[r2SCAN+rVV10] Ga4Bi3As in P-43m: density ρ = 7.00 g/cc, atomization energy per atom = 2.92 eV/atom, total DOS at the Fermi energy = 0.03 per eV per atom
[the Bethe-Salpeter equation (on r2SCAN's bands)] diboron tetrafluoride (B2F4) in P21/c: Eb^BSE (lowest singlet exciton) = 3.856 eV, exciton singlet–triplet splitting = 1614.0 meV, first bright exciton's oscillator strength in its most strongly absorbed polarisation = 1.52 per nm³, total oscillator strength of the lowest bright exciton = 0.51 per nm³, energy of the first non-dark singlet exciton relative to the lowest singlet = 0.000 meV, E(first bright exciton) − E(S1) = 0.000 meV
[G0W0 from r2SCAN] MoNi3 in Pmmn: G0W0 electron lifetime at 2 eV = 4.4 fs, electron λ_inel (2 eV, G₀W₀) = 1.8 nm, electron λ_inel (5 eV, G₀W₀) = 1.4 nm, quasihole lifetime at 2 eV from one-shot GW = 3.8 fs, hole λ_inel (2 eV, G₀W₀) = 0.6 nm
[r²SCAN] Sc5MoN6 in C2/m: bulk elastic modulus = 224 GPa
[HSE06] CuZn3InS5 in P1: theoretical minimum direct band gap = 2.18 eV, theoretical band gap including spin-orbit coupling = 2.18 eV
[r²SCAN] (10-12) RbInW2O8 surface in P-3m1: surface formation energy = 0.3 J/m²
[LDA against the same mixture relaxed again] Sc2O in I41/amd, compare: mixture: LDA energy relative to the mixture of competing phases = -112 meV per atom
[r²SCAN] ZrTi2Ge in Cmcm: bulk elastic modulus = 126 GPa
[r²SCAN] CaCuGe2 in Cmcm: E_f = -0.5 eV/atom
[r²SCAN] (10-17) Th2CN surface in R-3m: work function φ = 2.2 eV
[r²SCAN] Sc2Ti2N3 in C2/m: atomic volume = 12 Å³/atom
[r2SCAN+U] ferberite (iron tungstate) in P2/c: theoretical Kane energy parameter of the lowest vertical band-to-band transition = 0.00 eV, theoretical offset of the absorption edge above Eg = 0.27 eV, birefringence (λ = 589 nm) = 0.286, refractive index n (λ = 589 nm) = 2.63 [measured: refractive index = 2.4 (ferberite, at 671 nm)]
[r2SCAN+DMFT at 600 K with a fixed double counting] MAB phase manganese aluminum boride, double counting: fixed, bands: r2scan, kelvin: 600, wavelength: 5000: paramagnetic gap from the DMFT optics calculation = 0.0 eV, reflectivity at 5000 nm (DMFT) = 77 %, optical absorption coefficient α at λ = 5000 nm (DMFT) = 18.1 per μm, ratio of DMFT to DFT optical spectral weight up to 0.5 eV = 88 %, α_sol (flat surface, DMFT) = 50.8 %, DMFT luminous transmittance of a 10 nm thick metallic film = 33 % [measured: Mn2AlB2 (Cmmm): band gap = 0 eV (metallic, no gap)]
[Boltzmann equation in the hybrid HSE06] Mg2GeO4 in Pnma: off-diagonal fraction κOD/κL at 300 K from phonon Boltzmann transport at the HSE06 level = 6.31 %, highest-to-lowest directional ratio of lattice thermal conductivity κl at 300 K obtained by solving the BTE with HSE06 = 1.94, HSE06 Boltzmann-transport lattice thermal conductivity κl along the poorest-conducting direction at 300 K = 4.50 W/(m K), average phonon linewidth as a percentage of frequency at 300 K from a BTE calculation at the HSE06 level = 1.77 %, mean phonon thermal conductivity at 300 K from Boltzmann transport with the HSE06 hybrid functional = 7.06 W/(m K), HSE06 mean lattice thermal conductivity κ_lat at 300 K including boundary scattering in 20 nm grains = 3.19 W/(m K)
[r²SCAN] Sc12Co6Al in Im-3, (310) surface: surface formation energy = 1.5 J/m²
[r²SCAN] (001) Dy4Ni3Ir surface in Pmm2, nonmagnetic calculation: surface formation energy = 1.0 J/m²